Calculated properties

BeGaSiP3 [P2221] by r2SCAN+rVV10 -> cell volume per atom 17.8 Å^3/atom
Cu2SiS3 [Cmc21] by DFT-r2SCAN -> ρ 3.99 g cm⁻³, ΔE vs. competing phases 8 meV/atom, cohesive energy Ec 4.10 eV per atom [measured: density = 3.81 g/cm³ (high-temperature form)]
rhombohedral iron trifluoride by r2SCAN+U -> maximum altermagnetic spin splitting 0.14 eV, average AM spin splitting 0.014 eV, altermagnetic (AM) stabilisation energy ΔE = min(E_non-AM) − min(EAM) 41.3 meV per magnetic atom
trigonal molybdenum mononitride (MoN) [No. 156], (01-11) facet by DFT-r2SCAN -> E_surf 2.24 J m-2
LaNiMn2N3 [Cmcm] by DFT-r2SCAN -> net spin moment 0.00 μB per atom
monoclinic RuSi2O6 [No. 15] by DFT-r2SCAN -> ρ 4.05 g cm⁻³, ΔE vs. competing phases 149 meV/atom, cohesive energy Ec 5.89 eV per atom
orthorhombic NaZnBi [No. 62] by r2SCAN+rVV10 -> B0 37 GPa
orthorhombic BeTe2O3F4 [No. 31], scheme: MBD-FI, parts: layers by HSE06+TS (on r2SCAN+D3's structures) -> interlayer binding energy at the HSE06+TS level 59.7 meV Å⁻²
MnSc2HfSe6 [P2/c] by r2SCAN+rVV10 -> net spin moment 0.00 μB per atom
orthorhombic Y2ZnGeO6 [No. 29] by PET-MAD, harmonic, on a structure that the potential relaxed and DFT didn't -> lowest zone-center optical phonon frequency (MLIP, imaginary shown as negative) 78 cm^-1, highest Γ-point phonon frequency without LO-TO splitting (machine-learning potential) 732 cm^-1, lowest cell-doubling zone-boundary phonon frequency (MLIP, imaginary modes shown as negative) 55 cm^-1, wavenumber of the largest imaginary mode from a machine-learned force field (written as negative, 0 if absent) 0 cm^-1, MLIP maximum phonon frequency 745 cm^-1, ⟨ωph⟩ (ML potential) 347 cm^-1
montroseite vanadium(III) oxyhydroxide by r2SCAN+U -> net spin moment 0.50 μB per atom
orthorhombic AlSi2C2N [No. 36] by r2SCAN+rVV10 -> ρ 3.24 g cm⁻³, ΔE vs. competing phases 41 meV/atom, cohesive energy Ec 6.33 eV per atom
tetragonal BaYCuFeO5 [No. 129] by r2SCAN+U -> ρ 6.15 g cm⁻³, ΔE vs. competing phases 9 meV/atom
monoclinic CoIr2S5 [No. 11], non-spin-polarized by r2SCAN+rVV10 -> ρ 7.86 g cm⁻³, cohesive energy Ec 4.90 eV per atom, total density of states (TDOS) at EF 0.464 per eV per atom
cubic Co3Ni24Ge5 [No. 221] by DFT-r2SCAN -> B0 211 GPa
monoclinic Co3NiSn2 [No. 11] by DFT-r2SCAN -> net spin moment 0.00 μB per atom
monoclinic GaHfBO5 [No. 14] by DFT-r2SCAN -> E_f -2.83 eV per atom
tetragonal V2FeIr [No. 129] by DFT-r2SCAN -> E_f -0.33 eV per atom
YRh3In2 [P-3m1] by DFT-r2SCAN -> B0 150 GPa
trigonal ZnGeC [No. 147] by DFT-r2SCAN -> E_f 0.07 eV per atom
tetragonal cobalt(III) fluoride (CoF3) [No. 88] by r2SCAN+U -> E_f -2.10 eV per atom [measured: CoF3 (R-3c): formation enthalpy = -193.8 kcal/mol (298 K)]
CoTe2 [Pa-3], (100) surface by r2SCAN+rVV10 -> WF 4.61 eV
rhombohedral W6Mn23 [No. 166] by DFT-r2SCAN -> elastic shear modulus 92 GPa, E 219 GPa
orthorhombic TiB4 [No. 71] by DFT-r2SCAN -> ρ 3.53 g cm⁻³, ΔE vs. competing phases 408 meV/atom, cohesive energy Ec 6.15 eV per atom, total density of states (TDOS) at EF 0.20 per eV per atom
monoclinic Ag2IrGa [No. 10] by DFT-r2SCAN -> ρ 12.77 g cm⁻³, ΔE vs. competing phases 86 meV/atom, cohesive energy Ec 4.06 eV per atom, total density of states (TDOS) at EF 0.26 per eV per atom
orthorhombic Hf2GeN4 [No. 51] by DFT-HSE06 -> ρ 9.48 g cm⁻³
orthorhombic Ru2VO4F2 [No. 58] by r2SCAN+U -> cell volume per atom 10.9 Å^3/atom
cubic Th4AuAs3 [No. 221] by DFT-HSE06 -> HSE06 bulk modulus 105 GPa, elastic shear modulus μ at the HSE06 level 52 GPa, HSE06 Young's modulus 134 GPa
orthorhombic AlSnF7 [No. 74] by DFT-r2SCAN -> cell volume per atom 14.2 Å^3/atom
LiAu3Al5 [Imm2] by DFT-r2SCAN -> E_f -0.45 eV per atom
orthorhombic strontium metaniobate (SrNb2O6) [No. 38] by DFT-r2SCAN -> cell volume per atom 13.8 Å^3/atom [measured: SrNb2O6 (P21/c): volume = 13.18 Å³/atom (diffraction)]
monoclinic SnCF8 [No. 7] by r2SCAN+rVV10 -> ρ 3.49 g cm⁻³, ΔE vs. competing phases 37 meV/atom, cohesive energy Ec 4.14 eV per atom